Calculated properties

formula, space group, system, experiment, functional, remark, result
Sn2Rb2O3, "R-3m, rhombohedral", -, volume 23.07 Å³/atom (diffraction), LDA, -, volume 21 Å³/atom
fcc Co(110) slab, -, 6.1 Å film, "Co (fcc, Fm-3m): work function 5 eV", GGA-PBEsol, -, work function 4.6 eV
CeP, "Fm-3m, cubic", -, ordered moment 0.8 μB (for Ce), GGA-PBEsol, -, largest spin moment on one atom 0.331 μB
Si, "Ia-3, cubic", "neutral O_i center, 32-atom cell", -, HSE06, -, calculated gap between filled and empty levels 0.198 eV
akimotoite (MgSiO3), R-3, "Al substituting for Mg, 1 in 8", -, GGA-PBEsol, -, substitution energy 3.9 eV
PtSnSe4, "P-3m1, trigonal", "Fe_Sn center, 1 in 4", -, PET-OMat-S (machine-learned potential), doubtful: it includes the strain energy of another functional's geometry, substitution energy 0.4 eV
rock-salt VC, -, "Ti_V center, 12.5% Ti", -, GGA-PBEsol, -, density of states within about 0.4 eV of the Fermi level 0.498 states/eV per atom
HfCdZnGeO6, "R3, rhombohedral", -, -, LDA, doubtful: it includes the strain energy of another functional's geometry, energy of mixing from Zn2HfGeO6 and Cd2HfGeO6 in the R3 structure 22.50 meV/atom